formula & space group & case & theory & ΔE$_{f}$ [eV atom⁻¹] & experiment \\
\hline
RuAs & Pnma & - & r²SCAN & -0.3 & - \\
Rb$_{2}$PtH$_{6}$ & Fm$\bar{3}$m & - & r2SCAN+rVV10 & -0.5 & - \\
PdBr$_{2}$ & C2/m & - & r2SCAN+rVV10 & -0.4 & PdBr2 (P21/c): formation enthalpy -104.2 kJ/mol (298 K) \\
RbVF$_{4}$ & P4/mmm & - & r2SCAN+U & -3.2 & - \\
KMnI$_{3}$ & Pnma & - & PBE & -0.8 & - \\
Li8LaC & C2/m & no spin & r²SCAN & 0.0 & - \\
HfTiAl & P6$_{3}$/mmc & - & r²SCAN & -0.3 & - \\
CsAuCl$_{2}$ & R$\bar{3}$m & - & PBE & -1.2 & - \\
KLa$_{2}$Cl$_{5}$ & I4/mcm & - & r²SCAN & -2.4 & - \\
RbAuO$_{2}$ & Cmcm & - & r²SCAN & -0.9 & - \\
TlGe$_{3}$SbTe$_{5}$ & R3m & - & HSEsol & -0.1 & - \\
CaPr$_{2}$O$_{4}$ & Pbam & - & r²SCAN & -3.4 & - \\
Ca$_{2}$ZnAs$_{2}$ & Ibam & - & PBE & -0.9 & - \\
Mn$_{2}$TiSn & Fm$\bar{3}$m & - & r²SCAN & -0.2 & - \\
BiF$_{3}$ & Pnma & - & r²SCAN & -2.6 & formation enthalpy -899.6 kJ/mol (solution calorimetry) \\
KYPtSn & F-43m & - & r²SCAN & -0.5 & - \\